Simulation summary

Formula & Symmetry & Case & Method & Result & experiment \\
\hline
WMoN2 & Imm2, no. 44 & -0.8% biaxial strain in the (010) plane & r²SCAN & near-Fermi-level density of states (DOS, window half-width ≈ 0.2 eV) 0.418 states/eV per atom; E(ε) − E(0) 2.627 meV atom⁻¹; average of the two in-plane principal stresses (tension taken as positive) -4.826 GPa & - \\
RuIrO4 & Cmmm, no. 65 & -1.6% biaxial strain in the (010) plane & DFT-LDA & near-Fermi-level density of states (DOS, window half-width ≈ 0.2 eV) 0.441 states/eV per atom; E(ε) − E(0) 13.39 meV atom⁻¹; average of the two in-plane principal stresses (tension taken as positive) -13.73 GPa & - \\
Mo3C2P & R32 & +2% biaxial strain in the (0001) plane & r²SCAN & near-Fermi-level density of states (DOS, window half-width ≈ 0.2 eV) 0.262 states/eV per atom & - \\
Ni2PAs & P-6m2, no. 187 & +3% biaxial strain in the (0001) plane, other dimensions held & r²SCAN & near-Fermi-level density of states (DOS, window half-width ≈ 0.2 eV) 0.512 states/eV per atom & - \\
In2NAs & P3m1, no. 156 & - & DFT-LDA & near-Fermi-level density of states (DOS, window half-width ≈ 0.2 eV) 0.192 states/eV per atom; avg. Fermi velocity v_F 3.647 10⁵ m/s & - \\
3R-NbS2 & - & - & PBE+D3(BJ) & near-Fermi-level density of states (DOS, window half-width ≈ 0.2 eV) 0.858 states/eV per atom; avg. Fermi velocity v_F 2.493 10⁵ m/s & - \\
CuIn2 & Fm-3m, no. 225 & - & LAK & near-Fermi-level density of states (DOS, window half-width ≈ 0.2 eV) 0.345 states/eV per atom; avg. Fermi velocity v_F 12.74 10⁵ m/s & - \\
L10 NiFe & P4/mmm, no. 123 & - & DFT-LDA & near-Fermi-level density of states (DOS, window half-width ≈ 0.2 eV) 0.744 states/eV per atom; avg. Fermi velocity v_F 3.827 10⁵ m/s; electron spin polarization in an energy window around E_F -5.01 %; maximum spin magnetic moment on a single atom 2.277 Bohr magnetons & Fe0.5Ni0.5 (alloy, Fm-3m): ordered moment 2.6 μB (for Fe, neutron diffraction and magnetometry) \\
Ti4Ru5Ni & P4/mmm, no. 123 & - & GGA-PBEsol & near-Fermi-level density of states (DOS, window half-width ≈ 0.2 eV) 0.782 states/eV per atom; electron spin polarization in an energy window around E_F -12.63 %; maximum spin magnetic moment on a single atom 0.602 Bohr magnetons & - \\
rock-salt HfN & Fm-3m, no. 225 & at 4.5 GPa & DFT-LDA & near-Fermi-level density of states (DOS, window half-width ≈ 0.2 eV) 0.287 states/eV per atom; avg. Fermi velocity v_F 11.45 10⁵ m/s; unscreened plasma energy averaged over polarisation directions 9.605 eV; ρ_0λ averaged over transport directions 6.335 10⁻¹⁶ Ω m² & HfN (Fm-3m): plasma energy 7.3 eV (film, 295 K, Drude-Lorentz fit to published optical spectra) \\
VO & Pm-3m & - & r²SCAN & near-Fermi-level density of states (DOS, window half-width ≈ 0.2 eV) 0.555 states/eV per atom; Voigt–Reuss–Hill shear modulus 167.7 GPa; E_VRH 419.8 GPa; single-crystal elastic constant C11 613.8 GPa; single-crystal elastic constant C12 115.5 GPa; single-crystal elastic constant C44 128.1 GPa & - \\
Zn3Mn & Pm-3m, no. 221 & on the lattice of Ni3Mn & GGA-PBEsol & near-Fermi-level density of states (DOS, window half-width ≈ 0.2 eV) 0.339 states/eV per atom; avg. Fermi velocity v_F 4.437 10⁵ m/s; electron spin polarization in an energy window around E_F 2.80 %; Voigt–Reuss–Hill shear modulus 121.3 GPa; E_VRH 317.9 GPa; single-crystal elastic constant C11 381.1 GPa & - \\